Simulation summary

r2SCAN+rVV10 run on V3NiSb5 in P-1 finished: E_f = -0.16 eV atom⁻¹
r2SCAN run on ScGaSiO5 in P21/c finished: E_f = -2.97 eV atom⁻¹
r2SCAN+rVV10 run on Bi2SiTe5 in R-3m finished: E_f = -0.02 eV atom⁻¹
r2SCAN+rVV10 run on Pd2HfTaSe6 in C2/m finished: E_f = -0.86 eV atom⁻¹
r2SCAN run on Mn2Au3Si in P63/mmc finished: E_f = -0.17 eV atom⁻¹
r2SCAN+rVV10 run on LaHf3As4 in P63/mmc finished: E_f = -1.23 eV atom⁻¹
r2SCAN run on MgReN3 in C2/c finished: E_f = -0.41 eV atom⁻¹
r2SCAN+rVV10 run on Al2(CO3)2(O2) in Pbam finished: E_f = -1.86 eV atom⁻¹
r2SCAN run on LiIrZnH6 in F-43m finished: E_f = -0.24 eV atom⁻¹
r2SCAN run on Ba2CaMnSe4 in P2/m finished: E_f = -1.89 eV atom⁻¹
r2SCAN run on Mn4Cu2Ga2N in I4/mmm finished: E_f = -0.28 eV atom⁻¹
r2SCAN+rVV10 run on Al2Te2S in Cc finished: E_f = -0.73 eV atom⁻¹
r2SCAN+U run on Ni2WO4(O2) in Pc finished: E_f = -1.52 eV atom⁻¹
r2SCAN run on Ru4C in R-3m, no spin finished: E_f = 0.12 eV atom⁻¹
r2SCAN run on AuSn5Ge in R-3m finished: E_f = 0.00 eV atom⁻¹
r2SCAN run on Ta2Ir5Si in P4/mmm finished: E_f = -0.64 eV atom⁻¹
r2SCAN run on HfMo2O5 in C2/m finished: E_f = -2.43 eV atom⁻¹
r2SCAN run on WCu in Pbcm finished: E_f = 0.07 eV atom⁻¹
r2SCAN+rVV10 run on SnSb2Se3S in Pnma finished: E_f = -0.34 eV atom⁻¹
r2SCAN run on Ti5Si4 in Pnma finished: E_f = -0.81 eV atom⁻¹ [experiment: Ti5Si4 (P41212): formation enthalpy -707 kJ/mol (direct reaction calorimetry)]
r2SCAN+rVV10 run on Au2SbSe3 in P-3m1 finished: E_f = 0.08 eV atom⁻¹
r2SCAN run on SrNi5Si3 in Cmcm finished: E_f = -0.59 eV atom⁻¹
r2SCAN+rVV10 run on Sc(AsF6)F2 in P21 finished: E_f = -3.06 eV atom⁻¹
r2SCAN run on trivanadium tetrasulfide in Pnnm finished: E_f = -1.20 eV atom⁻¹